Simulation summary

| Formula | Symmetry | System | Method | Mean atomic volume [Å³/atom] | measured |
|---|---|---|---|---|---|
| orthorhombic ordered Sn₀.₂₅Si₀.₇₅ | Fmm2, orthorhombic | - | PET-OMAD-S (machine-learned potential) | 24 | - |
| tetragonal CuGa₃Sb₂Te₂ | P4̄m2, tetragonal | - | r2SCAN | 28 | - |
| half-Heusler TiPdGe | - | biaxial ε∥ = -0.75%, (110) plane | r2SCAN | 17 | unstrained TiPdGe (P-62m): volume 15.52 Å³/atom (293 K, diffraction) |
| cristobalite-type AlPO₄ | I4̄, tetragonal | biaxial ε∥ = -2%, (001) plane | LDA | 15 | unstrained AlPO4 (P3121): volume 12.86 Å³/atom (diffraction) |
| Rb2TeO3 | P321 | +0.75% biaxial strain in the (0001) plane | PBEsol | 23 | unstrained Rb2TeO3 (C2/m): volume 22.73 Å³/atom (diffraction) |
| tetragonal RbKHgO₂ | I4mm, tetragonal | - | PBEsol | 23 | - |
| Zr2VC2N | I4/mmm | - | MACE-MPA-0 (machine-learned potential) | 12 | - |
| Ti3NbC4 | R-3m | - | r2SCAN-L | 10 | - |
| orthorhombic WRuAg₂ | Ama2, orthorhombic | - | r2SCAN | 16 | - |
| TaNbAl | I4mm | - | PET-OMat-S (machine-learned potential) | 18 | - |
| triclinic MgHgPb₂As₃P | P1, triclinic | - | PET-OMAD-S+D3(BJ) (machine-learned potential) | 27 | - |
| rhombohedral Sc₂AsPO₆ | R3m, rhombohedral | - | optB88-vdW | 14 | - |
| NbPd2Sn | Fm-3m | - | r2SCAN | 17 | - |
| Al4NP2As | R3m | at 6 GPa | HSE06 | 17 | - |
| α-Li₂O | - | +4.5% uniaxial deformation along [001] | BLYP | 9 | unstrained Li2O (Fm-3m): volume 8.19 Å³/atom (diffraction) |
| rhombohedral Ga₄Al₃PAs₆ | R3m, rhombohedral | -1.5% uniaxial deformation along [0001] | PBEsol | 22 | - |
| cubic NiRhAl₂ | Fm3̄m, cubic | - | PBEsol | 13 | - |
| Mo3Ru2Cu3 | Amm2 | - | PET-MAD-S 1.6 (machine-learned potential) | 14 | - |
| orthorhombic In₂AlP₃ | Imm2, orthorhombic | - | r2SCAN | 24 | - |
| monoclinic Sr₆Bi₃IBr₂ | C2/m, monoclinic | biaxial ε∥ = +3%, (001) plane | optB88-vdW | 41 | - |
| monoclinic NaZrAsO₅ | C2/c, monoclinic | - | PBEsol | 14 | - |
| monoclinic CdZnHg₂Se₃Te | Cm, monoclinic | - | Stillinger-Weber (force field) | 28 | - |
| ZnIn2Te4 | P-42m | - | r2SCAN | 34 | - |
| cubic Pb₂AlTaO₆ | Fm3̄m, cubic | external pressure of 1.5 GPa | GAM | 12 | - |
| trigonal HfTiSn₂C₄ | P3m1, trigonal | - | PET-OMAD-S (machine-learned potential) | 15 | - |
| tetragonal Sc₂TiGaC | P4/mmm, tetragonal | - | BEEF-vdW | 17 | - |
| Zr8Pt2CuNi | I4/mmm | - | HSE06 | 20 | - |
| SrPb4Se5 | Immm | - | r2SCAN | 30 | - |
| Zr2RuIn | P4/mmm | - | optB86b-vdW | 20 | - |
| orthorhombic Au₂Al | Cmmm, orthorhombic | - | PET-MAD-S 1.6 (machine-learned potential) | 17 | - |
| trigonal Pt₂CdB | P3̄m1, trigonal | - | LDA | 14 | - |
| Rh2Cu3 | I4/mmm | at 4 GPa | PBEsol | 12 | - |